calcite-type FeBO3, Si_B defect, 25% Si substitution | r²SCAN (remark: not the ground state; doubtful: two programs disagree under PBEsol) | DOS within ~0.4 eV of EF: 0.444 states/eV per atom | spin polarisation in the vicinity of the Fermi level: -100 %
L10 CuAu (space group P4/mmm, tetragonal) | EAM (force field) (remark: doubtful: it relaxed to a cell whose proportions differ from the given one's by over 8%) | average volume per atom: 14.1 Å^3/atom; vs lab value: volume = 14.39 Å³/atom (diffraction)
RbF, thin (001)-oriented layer, about 11 Å thick, with silver in place of the outermost rubidium | HSE | ionization potential: 7.70 eV
ordered InP0.5Sb0.5 (space group R3m, rhombohedral), neutral V_Sb defect (site 1 of 2), supercell size: 32 atoms | PBEsol+D3 (remark: doubtful) | M_tot per cell: 0.096 μ_B | largest local spin magnetic moment μ_spin: 0.016 μ_B